Simulation summary

HfTi3N2(010) [#38] (13.9 Å film) was studied in PBEsol, where its surface formation energy equals 2.41 J m⁻². Nb4N5 [#87] was studied in PBE, where its average volume per atom equals 11.5 Å³ per atom. Experiment gives it a volume of 11.28 Å³/atom (diffraction). YCu2Er(110) [#225] (4.8 Å film) was studied in PBEsol, where its work function φ equals 2.98 eV. Within PBE, a neutral Te vacancy in trigonal Te [P3121] (27-atom cell, from the pure elements) (remark: doubtful) is found to have a formation enthalpy of 0.73 eV. In experiments on Te (P3121), the vacancy formation energy is 0.8 eV (single crystal, approximate, from quenched-in acceptor concentration attributed to vacancies, quenching). Se replacing Bi (Se_Bi) in Al5Sb4Bi [#119] (1 in 5) was studied in PBE (remark: doubtful), where its substitutional energy equals -0.61 eV. Within optB88-vdW, AuGaAl(110) [#99] (12.9 Å film) is found to have a work function φ of 4.77 eV. MnCu(11-20) [#166] (6.4 Å film) was studied in PBE (remark: not the ground state), where its ⟨dNN⟩ equals 2.555 Å, its slab thickness d between the centres of the outermost atoms equals 5.567 Å and its min. internuclear distance equals 2.509 Å. Within PBEsol, N substituting for O (next to 1 Ti) in Pb2ZrTiO6 [P4mm] (16.7% N) is found to have a lattice constant a of 5.620 Å, a c of 4.267 Å, a mean dopant–nearest-neighbour distance of 1.907 Å and a ΔV_atom/V_atom of -0.439 %. Within PBEsol0, a 2D sheet of CdCl2-type cobalt chloride (4 layers) is found to have an electron affinity χ of 3.84 eV. Within PBE, In2PSb(11-20) [#160] (8.9 Å film) is found to have an electron affinity χ of 4.00 eV. Neutral antisite Te on the Ga sublattice (Te_Ga) in In2GaTe2Se [#156] (24-atom cell) was studied in PBEsol, where its average outward movement of the atoms coordinating the defect site equals 0.103 Å and its max. displacement of host atoms equals 0.150 Å. GeBi2Te4 [#166] was studied in rev-vdW-DF2, where its lattice constant a equals 4.355 Å, its c equals 41.59 Å, its mass per unit volume equals 7.299 g/cc, its ⟨dNN⟩ equals 3.043 Å and its average interlayer spacing equals 13.86 Å. In the lab, GeBi2Te4 (R-3m) shows a = 4.324, c = 41.38 Å (hexagonal) and a density of 7.54 g/cm³ (hexagonal).